Simulation summary

Compound; Space group; Method; Result; measured
Tl₂Ba₃Mo₃Re₂O₂₀; I4₁/a; r2SCAN; volume per atom 17.3 Å³ per atom; -
InGa₃Sb₂As₂; P2₁; the study of doping limits (r²SCAN+rVV10, against HSE06's band edges); "VBM-referenced Fermi energy at the hole-doping limit -0.80 eV; n-type pinning energy below the CBM -0.33 eV"; -
BiSbO3; Pnma; r²SCAN+rVV10; formation energy from the elements -1.40 eV/atom; -
monoclinic gallium monotelluride; C2/m; HSE06; "calculated minimum direct band gap 2.00 eV; calculated band-gap energy (incl. SOC) 1.90 eV; D_calc 4.89 g/cm³; E_compound − E_competing phases -99 meV per atom"; band gap = 1.66 eV (monoclinic layered, photoluminescence), band gap = 1.66 eV (298 K), density = 5.44 g/cm³ (monoclinic)
YAl₃C₃; R3̄m; r2SCAN; volume per atom 12.6 Å³ per atom; -
(110) HgZnSe₂ surface; I4̄2d; r²SCAN+rVV10; γ_surf 0.42 J m-2; -
(100) ZrTl₂ surface; P4/mmm; r2SCAN; γ_surf 0.82 J m-2; -
Ag₄SbTe; R3m; r²SCAN+rVV10; "D_calc 8.23 g/cm³; E_compound − E_competing phases 93 meV per atom; cohesive energy E_c 2.94 eV/atom; density of states at the Fermi energy 0.30 per eV per atom"; -
KBa₄C₁₂H₈; P3̄m1; r²SCAN+rVV10; formation energy from the elements -0.28 eV/atom; -
Sc₂Ga₅IrO₁₂; P1̄; r2SCAN; magnetic moment per atom 0.00 μB/atom; -
Be₂GeSiN₄; Pmn2₁; r2SCAN; "D_calc 4.14 g/cm³; E_compound − E_competing phases 1 meV per atom; cohesive energy E_c 5.48 eV/atom"; -
AlVW₂O₁₀; P4̄; r2SCAN; magnetic moment per atom 0.00 μB/atom; -
SiTeS; P1̄; r²SCAN+D4; volume per atom 29.8 Å³ per atom; -
MnNi₂; I4₁/amd; r2SCAN; "D_calc 8.29 g/cm³; E_compound − E_competing phases 40 meV per atom; cohesive energy E_c 4.37 eV/atom; density of states at the Fermi energy 0.51 per eV per atom"; -
CuTa₁₆Mo₇O₄₈; P1; r²SCAN+U; "D_calc 8.17 g/cm³; E_compound − E_competing phases 152 meV per atom"; -
Mo₂ZnN; P6₃/mmc; PBEsol; "modulus of rigidity 73 GPa; Young's modulus of elasticity 195 GPa"; -